Q: What does HSE06@PBE give for orthorhombic ordered Ge0.5Si0.5O2 (P21212, #18) (+2.4% biaxial strain in the (100) plane)?
A: The computed band gap is 4.50 eV.

Q: What does HSE06@PBE give for tetragonal aluminum tantalate (I41/amd, #141)?
A: The computed band gap is 5.85 eV.

Task: estimate the HSE06@PBE result for an ultrathin sheet of Se1 Te1 W1 (+2.4% biaxial strain in its plane).
Answer: computed band gap 1.46 eV

Q: What does LDA give for orthorhombic boron nitride (Fmm2, #42)?
A: The computed band gap is 3.30 eV.
In the lab, BN (phase not stated) shows a band gap of 6.4 eV (300 K, indirect).

Task: estimate the HSE06@PBE result for hexagonal silicon carbide (P63mc, #186) (+1.6% biaxial strain in the (0001) plane).
Answer: computed band gap 2.84 eV
In the lab, unstrained SiC (4H, P63mc) shows a band gap of 3.23 eV (indirect).

Q: What does PBEsol give for hexagonal Au1 Co4 In3 (P-6m2, #187)?
A: The computed band gap is 0.00 eV.

Task: estimate the LDA result for CaHF (F-43m).
Answer: computed band gap 4.47 eV

Q: What does HSE06@PBE give for rhombohedral O2 Pb1 Sr1 (R-3m, #166) (at 4 GPa)?
A: The computed band gap is 2.62 eV.

Q: What does PBE0@PBE give for orthorhombic Hf2 La1 Na1 Se6 (Amm2, #38)?
A: The computed band gap is 1.85 eV.

Task: estimate the HSE03 result for a sheet of CuTe.
Answer: computed band gap 0.00 eV

Q: What does GW (G₀W₀@PBE) give for NaI (Fm-3m)?
A: The computed band gap is 5.60 eV.
In experiments on it, the band gap is 5.9 eV.

Task: estimate the PBE result for hexagonal N6 Nb5 V1 (P-6m2, #187) (+2% biaxial strain in the (11-20) plane, other dimensions held).
Answer: computed band gap 0.00 eV

Task: estimate the r²SCAN result for orthorhombic Cd2 H2 O5 Si1 (Imm2, #44) (on the lattice of H2Zn2SiO5).
Answer: computed band gap 2.54 eV

Task: estimate the HSE06 result for tetragonal ordered Hf0.5Zr0.5O2 (P-4m2, #115) (+2.4% biaxial strain in the (001) plane).
Answer: computed band gap 5.42 eV

Q: What does PBE0@PBE give for monoclinic Al1 Ga1 O5 Sn1 (P2/m, #10)?
A: The computed band gap is 4.54 eV.

Q: What does HSE06 give for trigonal ordered AlSe0.5S0.5 (P3m1, #156)?
A: The computed band gap is 2.01 eV.

Q: What does HSE06 give for FeSi-type RuSi (P213) (at 4.5 GPa) (remark: doubtful: the step to a band edge, which was taken from another method's bands, may not hold here)?
A: The computed band gap is 0.65 eV.
Measurements on RuSi (P213) at ambient pressure find a band gap of 0.26 eV (electrical transport).

Task: estimate the HSE06@PBE result for hexagonal Ag1 Ge1 La3 S7 (P63, #173) (+2% biaxial strain in the (0001) plane, other dimensions held).
Answer: computed band gap 3.48 eV
Experiment gives unstrained Ag1 Ge1 La3 S7 (hexagonal, P63) a band gap of 2.5 eV.

Task: estimate the HSE06@PBE result for monoclinic O6 Pb1 Sr1 Zr2 (Cm, #8).
Answer: computed band gap 5.02 eV

Task: estimate the PBE result for tetragonal Al2 Mn1 Pb2 Re1 (P-4m2, #115).
Answer: computed band gap 0.00 eV

Q: What does PBE+D3(BJ) give for orthorhombic Hf3 Re1 S8 (Pmm2, #25)?
A: The computed band gap is 0.00 eV.

Task: estimate the PBEsol result for rhombohedral As1 In2 N1 (R3m, #160) (-1% biaxial strain in the (0001) plane).
Answer: computed band gap 0.00 eV

Task: estimate the r2SCAN+D3(BJ) result for rhombohedral S1 Te1 W1 (R3m, #160).
Answer: computed band gap 0.75 eV

Q: What does PW91 give for an ultrathin sheet of bismuth telluride (+2% biaxial strain in its plane)?
A: The computed band gap is 0.80 eV.